Q: What does BEEF-vdW give for Te replacing Se in a sheet of TaSe₂ (tantalum diselenide) (1 of 24 replaced)?
A: The computed gap between the highest occupied and lowest unoccupied levels is 0.000 eV.

Q: What does PET-OMat-S (machine-learned potential) give for BCaPdPt₃ (space group P6/mmm)?
A: The B_0 is 149 GPa.

Task: estimate the DFT-r2SCAN result for AgSe₉Zn₈ (space group Cm) (pair in the middle configuration).
Answer: computed maximum gap around the Fermi energy 1.677 eV and computed gap between the highest occupied and lowest unoccupied levels 0.000 eV

Q: What does DFT-PBEsol give for In replacing Pd in MoPd₂ (space group I4/mmm) (1 of 18 replaced)?
A: The density of states within about 0.4 eV of the Fermi energy is 0.747 states/eV per atom.

Q: What does SOGGA give for the (101̄0) Al₃PtTa₂ surface (space group P6₃/mmc) (4.5 Å thick layer)?
A: The density of states within about 0.2 eV of the Fermi energy is 1.033 states/eV per atom.

Task: estimate the PET-OMat-S (machine-learned potential) result for In₃Rh₄Sc (space group C2/m).
Answer: atomic volume 16.8 Å3/atom

Task: estimate the LAK result for Be₃Mn₄O₁₂SSi₃ (space group P4̄3n) (remark: not the ground state).
Answer: net spin moment 0.87 μB per atom

Q: What does vdW-DF3-opt2 give for the (10-10) surface of Cs3ClBr2 (space group P-3m1) (17.4 Å film) (remark: doubtful: it includes the strain energy of another functional's geometry)?
A: The E_surf is 0.29 J m-2.

Task: estimate the DFT-HSE06 result for SrLa2SnO6 (space group P21/c).
Answer: shortest interatomic distance d_min 2.028 Å

Task: estimate the DFT-PBEsol result for the neutral Fe vacancy (site 4 of 4) in Fe₁₅Si (space group Pm3̄m) (32-atom host supercell).
Answer: density of states within about 0.4 eV of the Fermi energy 1.001 states/eV per atom, spin polarization around the Fermi energy 20.17 %, total spin magnetic moment of the cell 58.55 μ_B and largest local magnetic moment (spin contribution) 2.423 μ_B

Q: What does DFT-r2SCAN give for Mo₄Pt₄Ru₄Ta₃W (space group Immm)?
A: The enthalpy of formation is -0.34 eV/atom.

Task: estimate the r2SCAN+D3(BJ) result for a neutral Bi-on-Pt antisite defect (next to 4 Bi and 8 Pt) in BiMgPt₆ (space group P4/mmm) (relative to the pure elements, supercell of 32 atoms).
Answer: formation energy 2.99 eV

Task: estimate the HSE06+D3 result for GaInS₂Se (space group Cmc2₁).
Answer: computed band gap 2.50 eV

Q: What does DFT-PBEsol give for BiGeSc₃Te₂Y (space group Pm)?
A: The enthalpy of formation is -1.06 eV/atom.

Task: estimate the BLYP result for the (100) surface of CaSc2Zn9 (space group C2/m) (12.8 Å film) (remark: doubtful: it includes the strain energy of another functional's geometry).
Answer: E_surf 1.05 J m-2

Q: What does PBEsol+SOC give for CrGe₂LiO₆ (space group C2/c)?
A: The largest local magnetic moment (spin contribution) is 2.765 μ_B and the maximum absolute local orbital moment is 0.040 μ_B.
In the lab, CrGe2LiO6 (monoclinic pyroxene, low-temperature, P21/c) shows an ordered moment of 2.33 μB (powder, for Cr, neutron diffraction).